Computed values

| Crystal | Symmetry | System | Method | Lattice parameter a [Å] | b-axis length [Å] | Mass density [g cm⁻³] | Average nearest-neighbor distance [Å] | Minimum distance from C to its nearest neighbors [Å] | Maximum first-shell bond length around carbon [Å] | experiment |
|---|---|---|---|---|---|---|---|---|---|---|
| C₃H₆N₂S | P2₁/c, monoclinic | under 0.5 GPa | r2SCAN+D3(BJ) | 5.784 | 14.34 | 1.589 | 1.163 | 1.088 | 1.344 | C3H6N2S (P21/c): a = 5.898 Å (single crystal, 120 K, single-crystal X-ray diffraction, on the paper's own axes) |